Simulation summary

When AsTe3 (P4/mmm) is calculated with LDA (remark: without LO-TO splitting), the highest phonon wavenumber at q = 0 (without LO–TO splitting) is 178 cm^-1.

When cubic SrTiO3 (under +3.38% shear between [110] and [001]) is calculated with r²SCAN, the minimum optical phonon frequency ω_min at the Γ point (imaginary modes negative) is -112.3 cm^-1, the average electronic part of the relative permittivity is 5.648 and the mean long-wavelength refractive index is 2.377. Measurements on unstrained SrTiO3 (Pm-3m) find an electronic permittivity of 6.1 (refractive index squared). Measurements on unstrained SrTiO3 (cubic perovskite, Pm-3m) find a refractive index of 2.38 (single crystal, n0).

When rhombohedral BaTiO3 (R3m) (under an applied pressure of 15 GPa) is calculated with r²SCAN, the cell parameter a is 5.521 angstrom, the c-axis length is 6.762 angstrom, the mass per unit volume is 6.507 g/cm^3, the average nearest-neighbor distance is 2.110 angstrom, the longest Ti–neighbour distance in the first coordination sphere is 1.956 angstrom and the volumetric change is -8.403 %. As measured, BaTiO3 (R3m) at ambient pressure has a = 5.654, c = 6.954 Å (diffraction). As measured, BaTiO3 (phase not stated) at ambient pressure has a density of 6.02 g/cm³ (with 0.45 wt% Fe2O3).

We ran GFN1-xTB (tight binding) on rhombohedral graphite (C) (+2% [11-20] uniaxial strain, lateral dimensions fixed) and found that its strain-induced change in total energy is 11.99 meV atom⁻¹ and its uniaxial tensile stress (negative in compression) is 22.04 GPa.

We ran r²SCAN+rVV10 on Pt2AgCu (P4mm) (remark: doubtful: the average over energy may be far from the value at the Fermi level itself, and can even change the other way) and found that its DOS within ~0.2 eV of E_F is 0.748 states/eV per atom and its average Fermi velocity is 4.563 10⁵ m/s.

When Hf2NSe (P63/mmc) is calculated with BLYP, the heat of formation is -1.24 eV per atom.

We ran vdW-DF-C09 on SbOCl2Br (C2/m) and found that its calculated electronic band gap is 0.53 eV.

We ran r²SCAN on MnCo5Ni2 (I4/mmm) and found that its minimum optical phonon frequency ω_min at the Γ point (imaginary modes negative) is 124.3 cm^-1.